Task: estimate the HSEsol result for Tl2TeI6 (space group P21/c).
Answer: calculated least direct gap 2.26 eV
In experiments on Tl2TeI6 (P21/c), the optical gap is 1.47 eV (optical).

Q: What does LDA give for matlockite-type PbBrF?
A: The bulk modulus is 58 GPa.

Q: What does PBE+D3 give for V3LiO8 (space group P21/m) (remark: the highest of several in any direction)?
A: The LO phonon at Γ is 1036 cm⁻¹.

Q: What does PBE give for Zn4Si2O7(OH)2·H2O (space group Imm2)?
A: The calculated band gap is 3.19 eV.

Q: What does LDA give for AlSrLiF6 (space group P-31c)?
A: The bulk modulus is 73 GPa.

Task: estimate the r2SCAN+rVV10 result for LuMnO3 (space group P63cm).
Answer: volume 11.8 Å³ per atom
In the lab, LuMnO3 (P63cm) shows a volume of 12.04 Å³/atom (diffraction).

Q: What does PBE+D3 give for brucite (MgO2H2) (remark: the highest of several in any direction)?
A: The LO phonon at Γ is 3744 cm⁻¹.

Task: estimate the r2SCAN+D3 result for tetragonal BiOCl.
Answer: highest phonon at Γ with LO-TO splitting 542 cm⁻¹

Task: estimate the DD-RSH-CAM with spin-orbit coupling result for CdNa2Ge2S6 (space group Cc) (structure from r2SCAN relaxation).
Answer: calculated least direct gap 4.35 eV

Q: What does PBE+D3 give for CuSe3Br (space group Pmna)?
A: The formation energy is -0.10 eV per atom.

Q: What does B3LYP give for hausmannite (Mn3O4)?
A: The formation energy is -2.14 eV per atom.
In experiments on it, the formation enthalpy is -1386.6 kJ/mol (298 K).

Q: What does LAK give for hexagonal perovskite Ta4Ba5O15 (structure from r2SCAN relaxation)?
A: The calculated band gap is 3.82 eV.
Measurements on Ta4Ba5O15 (P-3m1) find a band gap of 3.98 eV (powder, UV-vis diffuse reflectance).

Q: What does r2SCAN with independent particles and G0W0's gap, at long wavelengths give for rocksalt AgCl (space group Fm-3m) (structure from r2SCAN relaxation)?
A: The refractive index is 2.03 and the birefringence is 0.000.
Experiment gives it a refractive index of 2.096 (chlorargyrite, at 486 nm).

Task: estimate the optB88-vdW result for C15 Al2Sc.
Answer: lattice constant a 7.568 Å
In the lab, Al2Sc (Fd-3m) shows a = 7.58 Å (Cu2Mg type).

Q: What does BLYP give for InSb2S4Cl (space group C2/m) (remark: it relaxed far from the starting structure)?
A: The volume is 32.2 Å³ per atom.
In experiments on InSb2S4Cl (C2/m), the volume is 24.32 Å³/atom (293 K, diffraction).

Task: estimate the revPBE+D3 result for YbTe (space group Fm-3m).
Answer: volume 29.1 Å³ per atom
Experimentally, YbTe (Fm-3m) has a volume of 32.31 Å³/atom (diffraction).

Task: estimate the PBE result for Zn3P2S8 (space group P-4n2).
Answer: calculated least direct gap 2.39 eV
Experiment gives it a band gap of 3.12 eV (optical).

Task: estimate the LDA result for cubic W2ZrO8 (space group P213).
Answer: formation energy -2.71 eV per atom

Q: What does r2SCAN+rVV10 give for rutile MgF2 (space group P42/mnm) (remark: the highest of several in any direction)?
A: The LO phonon at Γ is 632 cm⁻¹.

Q: What does rev-vdW-DF2 give for Os2RbO6 (space group Fd-3m)?
A: The net magnetic moment is 0.00 μB per atom.

Task: estimate the SCAN result for CuBa2TeO6 (space group C2/m) (remark: without LO-TO splitting).
Answer: highest zone-center phonon frequency 703 cm⁻¹

Task: estimate the revPBE+D3 result for xenotime TbPO4 (remark: the highest of several in any direction).
Answer: LO phonon at Γ 1149 cm⁻¹

Task: estimate the HSE06 result for schafarzikite (FeSb2O4).
Answer: highest phonon at Γ with LO-TO splitting 748 cm⁻¹

Task: estimate the PBE result for SnCu2S3 (space group Cc).
Answer: lattice constant a 6.708 Å, lattice constant b 11.618 Å, lattice constant c 6.737 Å and cell angle β 109.70 degrees
Experimentally, it has a = 6.66, b = 11.54, c = 6.66 Å (powder, XRD, on the paper's own axes).